hexagonal Ni3Ce7 in P63mc, no. 186 by r2SCAN+D3 (remark: it relaxed far from the starting structure) => unit-cell parameter a 9.354 Å, c 5.925 Å
InNbO4 in P2/c by DFT-PBE => calculated band gap 3.14 eV
monoclinic MoO2 in P21/c by hybrid DFT (HSE06) (remark: in its own antiferromagnetic order) => net magnetic moment μ 0.00 μB/atom
monoclinic Pb2RbCl5 in P21/c, no. 14 by DFT-PBEsol => unit-cell parameter a 8.920 Å, b-axis length 7.917 Å, c 12.490 Å, β angle 90.13 deg
Nd2Te3 in Pnma, on the r2SCAN+rVV10 structure by LC-ωPBE (remark: 4f levels left out) => calculated band gap 4.31 eV [lab value: Nd2Te3 (phase not stated): band gap 0.8 eV]
orthorhombic NiYGe3 in Cmmm, no. 65 by vdW-DF3-opt2 => heat of formation -0.61 eV atom⁻¹
orthorhombic InSmBa2Se5 in Cmc21, no. 36 by optB88-vdW (remark: 4f levels left out) => calculated lowest direct bandgap 0.96 eV
α-GeTe in R3m, no. 160 by OFR2 => heat of formation -0.05 eV atom⁻¹ [lab value: formation enthalpy -7.8 kcal/mol (298 K)]
UN in Fm-3m by r2SCANh => volume 15.1 Å³ per atom [lab value: volume 14.56 Å³/atom (diffraction)]
antifluorite SnMg2, on the r2SCAN structure by HSE06, changed by as much as spin-orbit coupling changes the semilocal one => calculated band gap 0.04 eV [lab value: band gap 0.33 eV (0 K, indirect)]
lacunar spinel Nb4GaS8 by r2SCAN+D3 => volume 19.1 Å³ per atom [lab value: volume 19.15 Å³/atom (50 K, diffraction)]
delta′-Al3Li in Pm-3m, no. 221 by MS2 => bulk modulus K 71 GPa
rutile CoF2 by optB86b-vdW (remark: in its own antiferromagnetic order) => net magnetic moment μ 0.00 μB/atom
tetragonal In2HgTe4 in I-42m, no. 121 by DFT (r2SCAN) => energy required to separate the solid into free neutral atoms 2.45 eV atom⁻¹
Bi2ZnB2O7 in Pba2 by revPBE => heat of formation -1.65 eV atom⁻¹
tetragonal Au2Zr in I4/mmm, no. 139 by hybrid DFT (HSE06) => heat of formation -0.60 eV atom⁻¹